Q: What does rVV10 give for HfZrS3Te [Cm] (-1.5% biaxial strain in the (100) plane) (remark: without LO-TO splitting)?
A: The maximum zone-center phonon frequency (no LO-TO splitting) is 304 cm⁻¹.

Q: What does hybrid DFT (HSE06) give for MgHg<sub>2</sub>Se<sub>2</sub>Te [Imm2]?
A: The calculated bandgap energy is 0.87 eV.

Task: estimate the WC result for MgCdZn<sub>4</sub>O<sub>6</sub> [P3m1].
Answer: calculated bandgap energy 0.34 eV

Q: What does DFT (r2SCAN) give for kesterite Cu<sub>2</sub>ZnGeTe<sub>4</sub> (+1% uniaxial strain along [100])?
A: The lowest zone-centre optic mode frequency (negative when imaginary) is 56.41 cm⁻¹.

Task: estimate the DFT (PBEsol) result for MgZr<sub>3</sub>As [Pm-3m].
Answer: lowest zone-centre optic mode frequency (negative when imaginary) -69.39 cm⁻¹

Task: estimate the r2SCAN+D3(BJ)-ATM result for MoP [P-6m2] (+2.25% shear strain between [11-20] and [1-100]).
Answer: mean density of states in a window of roughly ±0.2 eV centred on E<sub>F</sub> 0.370 states/eV per atom, Fermi-surface average of v<sub>F</sub> 6.419 10⁵ m/s, intraband plasma frequency ω<sub>p</sub> (isotropic average) 5.535 eV, ρ × λ (directional average) 11.39 10⁻¹⁶ Ω m², strain energy per atom 2.748 meV/atom and shear stress 2.718 GPa

Task: estimate the MACE-MPA-0 (machine-learned potential) result for Pb<sub>5</sub>Ge<sub>2</sub>S<sub>5</sub>Se<sub>2</sub> [R3m].
Answer: enthalpy of formation -0.44 eV per atom

Task: estimate the SevenNet-l3i5 (machine-learned potential) result for Rb2H2SSe [Pm].
Answer: lowest zone-centre optic mode frequency (negative when imaginary) 28.32 cm⁻¹

Q: What does DFT (PBEsol) give for K<sub>2</sub>SnSe<sub>3</sub> [P-1] (-1% biaxial strain in the (001) plane)?
A: The static ε<sub>r</sub> is 8.9.

Task: estimate the DFT (PBEsol) result for LiMgBi [R-3m].
Answer: transverse elastic wave velocity in the polycrystal 1.991 km s⁻¹ and Debye temperature from elastic wave velocities 222.5 K

Task: estimate the DFT (r2SCAN) result for RbSnInBr<sub>2</sub>Cl<sub>4</sub> [C2].
Answer: ω<sub>max</sub>(Γ) of the simulation cell 241.3 cm⁻¹

Q: What does DFT (PBEsol) give for Li<sub>3</sub>PSe<sub>4</sub> [P-43m]?
A: The calculated bandgap energy is 2.01 eV.

Task: estimate the PET-OMat-S (machine-learned potential) result for Fe<sub>8</sub>Ga [I4/mmm].
Answer: K<sub>0</sub> 130 GPa

Q: What does PET-OMat-S (machine-learned potential) give for Be2CuAlTe4 [I-42m]?
A: The cell volume per atom is 25.3 Å3/atom.

Task: estimate the DFT (PBEsol) result for KMg<sub>4</sub>P<sub>3</sub> [P4/mmm].
Answer: average electron effective mass 0.40 m_0

Task: estimate the MACE-MPA-0 (machine-learned potential) result for Ba<sub>2</sub>TiSnO<sub>6</sub> [Fm-3m].
Answer: enthalpy of formation -2.78 eV per atom

Task: estimate the DFT (PBEsol) result for Cu3Au-type Pt<sub>3</sub>Sn (+1% biaxial strain in the (111) plane, other dimensions held) (remark: without LO-TO splitting).
Answer: maximum zone-center phonon frequency (no LO-TO splitting) 167 cm⁻¹

Q: What does PBEsol+DMFT give for CoSi [Pnma]?
A: The largest persistent d-electron local moment in the paramagnet is 0.186 Bohr magnetons, the highest instantaneous on-site magnetic moment of the d electrons is 1.337 Bohr magnetons and the quasiparticle mass renormalization is 1.426.

Task: estimate the DFT (r2SCAN) result for CaScGe<sub>2</sub> [Amm2].
Answer: intrinsic resistivity at 300 K 49.7 μΩ-cm

Task: estimate the DFT (PBEsol) result for Sc<sub>6</sub>Co<sub>2</sub>NiPt<sub>3</sub> [I4mm].
Answer: cell volume per atom 16.1 Å3/atom

Q: What does hybrid DFT (HSE06) give for Ag [Fm-3m] (+0.8% uniaxial strain along [111])?
A: The calculated bandgap energy is 0.00 eV.
Experiment gives unstrained Ag (Fm-3m) a band gap of 0 eV (a metal, no gap).

Q: What does HSE06+D3(BJ) give for YGaSe<sub>3</sub> [R3m] (on the lattice of YInSe3)?
A: The calculated minimum direct band gap is 0.822 eV.

Task: estimate the r2SCAN+D3(BJ)-ATM+SOC result for Ru<sub>2</sub>Ga<sub>3</sub> [I4/mmm] (+0.75% uniaxial strain along [100]).
Answer: mean density of states in a window of roughly ±0.2 eV centred on E<sub>F</sub> 0.338 states/eV per atom, strain energy per atom 0.562 meV/atom and uniaxial stress (tension positive) 1.744 GPa

Q: What does DFT (r2SCAN) give for K<sub>3</sub>VO<sub>4</sub> [I-42m] (+2% biaxial strain in the (001) plane, other dimensions held)?
A: The average nearest-neighbor distance ⟨d<sub>NN</sub>⟩ is 2.086 angstrom, the min. O–1NN distance is 1.725 angstrom and the longest center-to-vertex distance in the O coordination polyhedron is 1.725 angstrom.

Q: What does DFT (r2SCAN) give for Al<sub>4</sub>Sn [I4/m]?
A: The calculated density is 4.140 g/cm³, the average nearest-neighbor distance ⟨d<sub>NN</sub>⟩ is 2.841 angstrom, the lattice constant a is 6.602 angstrom, the c lattice constant is 4.171 angstrom and the mean Sn-site bond distance (CN = 12) is 2.977 angstrom.

Task: estimate the Vashishta (force field) result for SiO<sub>2</sub> [P2<sub>1</sub>/c] (-0.8% biaxial strain in the (001) plane).
Answer: cell volume per atom 13.7 Å3/atom
In experiments on unstrained SiO2 (P3121), the volume is 12.62 Å³/atom (diffraction).

Task: estimate the DFT (r2SCAN) result for ZrPtNiGa [P-6m2].
Answer: intrinsic resistivity at 300 K 28.6 μΩ-cm

Task: estimate the DFT (r2SCAN) result for CaTlSbBr<sub>6</sub> [P312].
Answer: enthalpy of formation -1.41 eV per atom

Task: estimate the WC result for Nb6PtAg [Pm-3].
Answer: mean density of states in a window of roughly ±0.2 eV centred on E<sub>F</sub> 1.207 states/eV per atom

Task: estimate the DFT (r2SCAN) result for Na5H4F [R-3m].
Answer: enthalpy of formation -0.82 eV per atom

Q: What does hybrid DFT (HSE06) give for Ir4SbAs3Te4 [Cm]?
A: The enthalpy of formation is -0.59 eV per atom.

Task: estimate the PET-OMAD-S (machine-learned potential) result for Y2PtAu [Fm-3m].
Answer: K<sub>0</sub> 105 GPa